{"compound": "Na₂ThSb₂", "space_group": "P3̄m1, No. 164", "method": "r2SCAN+rVV10", "calculated density [g/cm3]": 5.53, "cohesive energy E_c [eV per atom]": 3.65}
{"compound": "RaCd₂As₂", "space_group": "I4/mmm, No. 139", "method": "r²SCAN", "calculated density [g/cm3]": 7.23, "energy above the lowest-energy combination of other phases [meV atom⁻¹]": 24, "cohesive energy E_c [eV per atom]": 2.58}
{"compound": "Hg₂GeO₄", "space_group": "Fddd, No. 70", "method": "HSE", "calculated minimum direct band gap [eV]": 2.55}
{"compound": "Ca₂PdCu₂Zn₄", "space_group": "C2/m, No. 12", "method": "PET-OMAD, Reuss's bound at 300 K (on a structure that the potential relaxed and DFT didn't)", "bulk modulus in the Reuss approximation at room temperature computed with a machine-learned force field [GPa]": 74}
{"compound": "HfMoZn", "space_group": "Imma", "method": "r²SCAN", "calculated density [g/cm3]": 11.04, "energy above the lowest-energy combination of other phases [meV atom⁻¹]": 85, "cohesive energy E_c [eV per atom]": 4.63, "electronic DOS g(E_F) [per eV per atom]": 0.66}
{"compound": "La₂CdS₄", "space_group": "I4̄2d, No. 122", "experimental value": "La2CdS4 (Th3P4 type, I-43d): density = 5.19 g/cm³ (calculated from X-ray cell)", "method": "r2SCAN+rVV10", "calculated density [g/cm3]": 5.30, "energy above the lowest-energy combination of other phases [meV atom⁻¹]": 67, "cohesive energy E_c [eV per atom]": 5.13}
{"compound": "NaSrSCl", "space_group": "P4/mmm, No. 123", "method": "the Bethe-Salpeter equation (on r2SCAN's bands)", "lowest singlet exciton binding energy from the Bethe–Salpeter equation [eV]": 0.643, "exciton singlet–triplet splitting [meV]": 139.5}
{"compound": "CuIn₂S₃Cl", "space_group": "R3̄m, No. 166", "method": "r²SCAN", "volume [Å³ per atom]": 21.7}
{"compound": "orthorhombic dicalcium stannide", "method": "r²SCAN", "volume [Å³ per atom]": 31.9}
{"compound": "antiperovskite SrPt₃P", "method": "r2SCAN+rVV10", "net magnetic moment μ [μ_B/atom]": 0.00}
{"compound": "Na₂Nb₂(P₂O₇)₃", "space_group": "P6₃/m, No. 176", "method": "r²SCAN", "high-frequency dielectric constant": 2.85, "min ω_opt(Γ) [cm-1]": 65, "ω_max(Γ) with LO–TO splitting [cm-1]": 1331}
{"compound": "InGa₃O₆", "space_group": "Cm, No. 8", "method": "r2SCAN+rVV10", "ε_s": 10.8}
{"compound": "MgZnMo₃N₅", "space_group": "P3m1, No. 156", "method": "GGA-PBEsol", "direction-averaged CLTE (PBEsol, full QHA, T = 300 K) [ppm/°C]": 6.9, "PBEsol percentage of the other modes' thermal expansion cancelled at room temperature by phonons that stiffen on expansion [%]": 0.0}
{"compound": "sulvanite copper niobium selenide", "space_group": "P4̄3m, No. 215", "experimental value": "smallest direct gap = 2.45 eV (powder, optical absorption)", "method": "HSE", "calculated minimum direct band gap [eV]": 2.79, "calculated density [g/cm3]": 5.27}
{"compound": "Pb₂GaNbO₆", "space_group": "Cm, No. 8", "method": "r²SCAN", "net magnetic moment μ [μ_B/atom]": 0.00}
{"compound": "cubic sodium tantalate", "space_group": "Pm3̄m, No. 221", "experimental value": "NaTaO3 (orthorhombic, Pnma): band gap = 4.1 eV (direct)", "method": "r²SCAN", "calculated minimum direct band gap [eV]": 3.57}
{"compound": "K₄MgZnO₄", "space_group": "Pban, No. 50", "method": "r²SCAN", "ΔH_f [eV per atom]": -1.69}
{"compound": "Ca7Ni2Si", "space_group": "P-6m2", "method": "r²SCAN", "calculated density [g/cm3]": 2.15, "cohesive energy E_c [eV per atom]": 3.08}
{"compound": "Th₂CP", "space_group": "R3̄m, No. 166", "method": "PBEsol with the coupling to phonons", "Sommerfeld coefficient [mJ/(mol K²)]": 6.15}
{"compound": "orthorhombic distrontium germanide", "method": "r2SCAN+rVV10", "electron density-of-states effective mass [m_0]": 0.34, "effective electron mass m_n* in the direction of lowest mass [m_0]": 0.14, "maximum directional electron effective mass [m_0]": 0.62, "splitting between the lowest and next conduction bands at the conduction band minimum [eV]": 0.37, "hole DOS mass [m_0]": 1.74, "minimum eigenvalue of the hole effective-mass tensor [m_0]": 0.42}
{"compound": "Mg₂NF", "space_group": "Pmma, No. 51", "method": "HSE", "calculated E_g [eV]": 2.67}
{"compound": "Tl₂NiPtO₆", "space_group": "R3, No. 146", "method": "r2SCAN+U", "volume [Å³ per atom]": 11.9}
{"compound": "Mg₂PdPt₄Zn₃", "space_group": "Pmmm, No. 47", "method": "r²SCAN", "phonon-limited resistivity along the most conductive direction at room temperature [μΩ cm]": 2.93, "ratio of the resistivity along the least conductive direction to that along the most conductive": 2.28, "phonon-limited resistivity at 77 K from the Ziman formula (r2SCAN) [μΩ cm]": 0.76, "phonon-limited (1/ρ)(dρ/dT) at room temperature from r2SCAN [% per K]": 0.353, "r2SCAN Drude scattering time τ at room temperature [fs]": 29.0, "r2SCAN plasma frequency [eV]": 6.47}
{"compound": "PbLaO₂Cl", "space_group": "C2/m, No. 12", "method": "r²SCAN", "calculated density [g/cm3]": 6.77, "cohesive energy E_c [eV per atom]": 5.31}